Calculated properties

Within r2SCAN+rVV10, the sodium actinium selenide NaAc3Se4 (Pm-3m) is found to have a formation energy from the elements of -2.10 eV per atom.
the nickel palladium germanide NiPdGe (P-62m) was studied in r²SCAN, where its formation energy from the elements equals -0.40 eV per atom.
intermetallic BaPtZn2 (Cmcm) was studied in r²SCAN, where its formation energy from the elements equals -0.60 eV per atom.
intermetallic MgTi3Ni4 (R-3m) was studied in r²SCAN, where its formation energy from the elements equals -0.33 eV per atom.
La3HgO2 (C2/m) was studied in r²SCAN, where its formation energy from the elements equals -2.21 eV per atom.
Within r²SCAN, ordered InSe0.75S0.25 (P6_3mc) is found to have a formation energy from the elements of -0.68 eV per atom.
ThCr2Si2-type LaCo2Si2 (I4/mmm) was studied in r²SCAN, where its formation energy from the elements equals -0.65 eV per atom.
Within r²SCAN, the chromium uranium oxide Cr2UO6 (P-31m) is found to have a formation energy from the elements of -2.81 eV per atom.
the yttrium vanadium oxide Y2V2O7 (P-1) was studied in r2SCAN+U, where its formation energy from the elements equals -3.17 eV per atom.
Within r2SCAN+rVV10, Bi4(P2Se6)3 (P2_1/c) is found to have a formation energy from the elements of -0.25 eV per atom.
Within HSE, Ag2CdGeS4 (I-42m) is found to have a formation energy from the elements of -0.44 eV per atom.
NiAsSe (P213) was studied in r2SCAN+rVV10, where its formation energy from the elements equals -0.34 eV per atom.
Within r²SCAN, Y2ZrO5 (Pnma) is found to have a formation energy from the elements of -3.77 eV per atom.
Within r²SCAN, Hf3Co8Zn (R3m) is found to have a formation energy from the elements of -0.23 eV per atom.
Within r²SCAN, the yttrium iron silicide YFe5Si3 (P4/mmm) is found to have a formation energy from the elements of -0.38 eV per atom.
Within r²SCAN, CeZr7O16 (P-4m2) is found to have a formation energy from the elements of -3.70 eV per atom.
Within optB86b-vdW, the barium magnesium silicide BaMg2Si2 (I4/mmm) is found to have a formation energy from the elements of -0.40 eV per atom.
In the lab, Tl2Se (phase not stated) shows a formation enthalpy of -22.12 kcal/mol (298 K). Within HSE06+D3, Tl2Se (P-3m1) is found to have a formation energy from the elements of -0.35 eV per atom.
the vanadium gallium carbide V5GaC2 (Immm) was studied in r2SCAN+rVV10, where its formation energy from the elements equals -0.50 eV per atom.
Ca2AsI (R-3m) was studied in HSE, where its formation energy from the elements equals -1.55 eV per atom.
the zirconium gallium germanide Zr4GaGe7 (I-4m2) was studied in r²SCAN, where its formation energy from the elements equals -0.64 eV per atom.
Y3Ru2Hg (P4/mmm) was studied in r2SCAN+rVV10, where its formation energy from the elements equals -0.45 eV per atom.
Within r²SCAN, the thallium arsenide TlAs (C2/m) is found to have a formation energy from the elements of -0.01 eV per atom.
Within r²SCAN, NaErF4 (I41/amd) is found to have a formation energy from the elements of -4.03 eV per atom.
In the lab, PbTe (Fm-3m) shows a formation enthalpy of -70.7 kJ/mol, or -0.366 eV/atom (298 K). rocksalt lead telluride was studied in LAK, where its formation energy from the elements equals -0.48 eV per atom.
CuRh(SO4)2 (C2/m) was studied in HSE, where its formation energy from the elements equals -1.14 eV per atom.
ordered MgTe0.75S0.25 (P-4m2) was studied in r2SCAN+rVV10, where its formation energy from the elements equals -1.15 eV per atom.
the titanium tantalum carbide TiTaC2 (I4_1/amd) was studied in r²SCAN, where its formation energy from the elements equals -0.91 eV per atom.
Experiment gives Sm2Sn2O7 (Fd-3m) a formation enthalpy of -3059 kJ/mol (drop solution calorimetry with the oxides' enthalpies). pyrochlore samarium stannate was studied in r²SCAN, where its formation energy from the elements equals -2.82 eV per atom.
the rubidium silver iodide Rb5AgI4 (I4/mmm) was studied in r2SCAN+rVV10, where its formation energy from the elements equals -1.31 eV per atom.
Within r²SCAN, Ti2Zn2Al (Cmmm) is found to have a formation energy from the elements of -0.33 eV per atom.
Within rev-vdW-DF2, WTeSe (C2/m) is found to have a formation energy from the elements of -0.30 eV per atom.